First-principles data

With PBE, we obtain for Mg5Zn3Se8 [R3m] a volume per atom of 20.6 Å3/atom.

With PBE, we obtain for Ge2Si3C3Sn2 [R3m] (biaxially strained by +2.4% in the (0001) plane) a volume per atom of 17.9 Å3/atom.

With vdW-DF-cx, we obtain for ZrPCl [P-4m2] a volume per atom of 21.2 Å3/atom.

With PET-MAD-S 1.6 (machine-learned potential), we obtain for magnesium tungstate (MgWO4) [I4_1/amd] a volume per atom of 12.6 Å3/atom. In experiments on MgWO4 (P2/c), the volume is 10.98 Å³/atom (diffraction).

Calculations on Sn2PbMg2S5 [I4/mmm] (biaxially strained by -1% in the (001) plane) with PBE yield a volume per atom of 22.7 Å3/atom.

Calculations on GaPb2SbO6 [P4/mmm] with PBEsol yield a volume per atom of 12.5 Å3/atom.

With PBEsol, we obtain for Fe2LaGe2 [I4/mmm] a volume per atom of 16.6 Å3/atom.

With PET-OMAD-S+D3(BJ) (machine-learned potential), we obtain for Mo2SeTe3 [P3m1] a volume per atom of 21.8 Å3/atom.

Calculations on ordered Si1.5Ge1.5N4 [Pm] (biaxially strained by -2.25% in the (001) plane) with PBEsol yield a volume per atom of 11.1 Å3/atom.

Calculations on titanium tetrachloride (TiCl4) [P2/c] with PBE+D3(BJ) yield a volume per atom of 24.8 Å3/atom. As measured, TiCl4 (P21/c) has a volume of 29.62 Å³/atom (150 K, diffraction).

Calculations on GeSi2 [C2/m] (+2.4% [100] uniaxial strain) with optB86b-vdW yield a volume per atom of 21.7 Å3/atom.

With PBEsol, we obtain for Co2RuTa [P4/mmm] a volume per atom of 12.5 Å3/atom.

Calculations on sodium metathioborate (NaBS2) [Pmc2_1] with PBE yield a volume per atom of 22.2 Å3/atom. When NaBS2 (R-3c) is measured, the volume is 20.65 Å³/atom (diffraction).

With PBEsol, we obtain for γ′-PdFe3N a volume per atom of 10.9 Å3/atom.

Calculations on HfTaMoC3 [P-3m1] with r²SCAN yield a volume per atom of 11.3 Å3/atom.

With LDA, we obtain for AlTa3ZrC5 [R3m] (-1.5% [0001] uniaxial strain) a volume per atom of 10.8 Å3/atom.

Calculations on CuAu-I ordered In0.5Ga0.5As [P-4m2] with PBE+D3(BJ) yield a volume per atom of 26.0 Å3/atom.

Calculations on BiFeSrBaO6 [F-43m] (8 GPa) with PBEsol (remark: not the ground state) yield a volume per atom of 13.0 Å3/atom.

With PBEsol, we obtain for TaHf5C4 [P-3m1] a volume per atom of 14.5 Å3/atom.

With SevenNet-l3i5 (machine-learned potential), we obtain for tetragonal barium titanate (+2% [100] uniaxial strain) a volume per atom of 13.5 Å3/atom. Experimentally, unstrained BaTiO3 (P4mm) has a volume of 12.85 Å³/atom (diffraction).

Calculations on Ge2ZrSnO6 [P4/mmm] (at 8 GPa) with r²SCAN yield a volume per atom of 12.9 Å3/atom.

Calculations on Ti2HfC3 [C2/m] with PBE yield a volume per atom of 11.1 Å3/atom.

With PET-OMat-S (machine-learned potential), we obtain for In3Al2GaP3As3 [Cm] a volume per atom of 25.0 Å3/atom.

With WC, we obtain for beta-silicon nitride [P6_3/m] (+2.25% [0001] uniaxial strain) a volume per atom of 10.7 Å3/atom. In experiments on unstrained Si3N4 (P63/m), the volume is 10.42 Å³/atom (diffraction).